Simulation summary

ferrous chloride in C2/m
functional: r2SCAN+U
current spin polarization P (maximized over direction): 0.0 %
maximum altermagnetic spin splitting: 0.00 eV
mean altermagnetic spin-splitting energy ⟨ΔE⟩: 0.000 eV

NbLaRa2O6 in C2/m
functional: HSE06
theoretical band gap: 4.51 eV

Zr4NiS8 in C2/m, double counting: fixed, kelvin: 600
functional: PBEsol+DMFT at 600 K with a fixed double counting
proportion of states on the magnetic ions at the poorer edge of the DMFT band gap, defined as 0 if the gap is absent or set by a broad band: 0.0 %

Bi8Cd5Ba4 in C2/m, non-spin-polarized
functional: r2SCAN
average volume per atom: 33.6 Å3/atom

Be2MgN2 in P-3m1
functional: r2SCAN+rVV10
net spin moment: 0.00 μB per atom

RbMn2Zn2As3 in R-3m
functional: r2SCAN+rVV10
formation enthalpy: -0.47 eV per atom

Fe3Na4O8 in R-3m, double counting: following, kelvin: 600
functional: PBEsol+DMFT at 600 K
proportion of states on the magnetic ions at that gap's poorer edge: 45 %

BeCo3W2 in Cmcm, non-spin-polarized
functional: r2SCAN
formation enthalpy: 0.03 eV per atom

Ba2HfZrO6 in R-3m
functional: r2SCAN
D_calc: 7.22 g/cm^3
formation energy with respect to competing phases: 0 meV per atom
cohesive energy of the solid: 6.94 eV per atom

Sr2CuO3 in Immm
functional: r2SCAN
D_calc: 5.48 g/cm^3
cohesive energy of the solid: 4.99 eV per atom

VNa5O4F2 in P2_1
functional: r2SCAN
formation enthalpy: -2.51 eV per atom

BeCrB in P-62m
functional: PBE
D_calc: 4.97 g/cm^3
cohesive energy of the solid: 5.07 eV per atom
total DOS at the Fermi energy: 0.62 per eV per atom

ZnCuLaAs2 in P3m1
functional: r2SCAN+rVV10
formation enthalpy: -0.84 eV per atom

KF in Fm-3m
functional: PBE
D_calc: 2.42 g/cm^3
formation energy with respect to competing phases: -1348 meV per atom
cohesive energy of the solid: 3.73 eV per atom
measured: density 2.48 g/cm³ (NaCl type, 293 K), cohesive energy 174 kcal/mol (total bonding energy per mole of formula units)

TcWNa2O6 in P2_1/c
functional: r2SCAN+rVV10
formation enthalpy: -2.16 eV per atom

NaLiBeCl4 in I-4
functional: PBE
formation enthalpy: -1.70 eV per atom

GaMnLa2O6 in I4/m
functional: PBE
maximum local moment m_max: 3.13 μ_B
volume magnetization μ_0M: 0.38 T
abs((N_↑ − N_↓)/(N_↑ + N_↓)) at E_F: 100 %
magnetic energy difference ΔE = E_other − E_FM (lowest-energy other order): 2 meV per magnetic atom

ZrBH in P63/mmc
functional: PBE
net spin moment: 0.00 μB per atom

BaSrHf2O6 in I-42m
functional: HSE06
theoretical direct band gap: 5.54 eV

WCdRa2O6 in I-42m
functional: r2SCANh
average volume per atom: 19.2 Å3/atom

Cs6FeMo2O10 in P1
functional: r2SCAN
formation enthalpy: -2.04 eV per atom

SnPt2S6 in P-31m
functional: HSE06+D3
theoretical band gap: 1.67 eV

cubic cobalt(II) oxide in Fm-3m
functional: r2SCAN+rVV10
D_calc: 6.64 g/cm^3
cohesive energy of the solid: 5.03 eV per atom
measured: density 6.45 g/cm³ (halite, calculated from molar volume), cohesive energy 937 kJ/mol, or 4.86 eV per atom (heats of formation)

PdTl2Br6 in Fm-3m
functional: r2SCAN+rVV10
D_calc: 6.31 g/cm^3
formation energy with respect to competing phases: -41 meV per atom
cohesive energy of the solid: 2.66 eV per atom

pyrite-type platinum dioxide
functional: r2SCAN
shear modulus: 148 GPa
E-modulus: 379 GPa

AlAuLu in P-62m
functional: PBEsol
net spin moment: 0.00 μB per atom

CuLuSe2 in P-42_1m
functional: HSE06
theoretical direct band gap: 1.97 eV

CoMn2Sb in Imm2
functional: r2SCAN
maximum local moment m_max: 3.73 μ_B
volume magnetization μ_0M: 0.00 T
abs((N_↑ − N_↓)/(N_↑ + N_↓)) at E_F: 0.0 %
magnetic energy difference ΔE = E_other − E_FM (lowest-energy other order): -15 meV per magnetic atom
measured: CoMn2Sb (F-43m): saturation moment per atom 0.98 μB (polycrystal, 5 K, SQUID)

Pt2Fe4Y in P4_2/mnm
functional: r2SCAN
D_calc: 10.40 g/cm^3
formation energy with respect to competing phases: 99 meV per atom
cohesive energy of the solid: 5.30 eV per atom
total DOS at the Fermi energy: 0.41 per eV per atom

molybdenum pentoxide in Fddd
functional: r2SCAN+U
average volume per atom: 15.1 Å3/atom

GaNi4Y in Cmmm
functional: r2SCAN
average volume per atom: 13.8 Å3/atom

Pd2YSi in Pnma
functional: PBE
D_calc: 7.70 g/cm^3
formation energy with respect to competing phases: -43 meV per atom
cohesive energy of the solid: 5.03 eV per atom
total DOS at the Fermi energy: 0.39 per eV per atom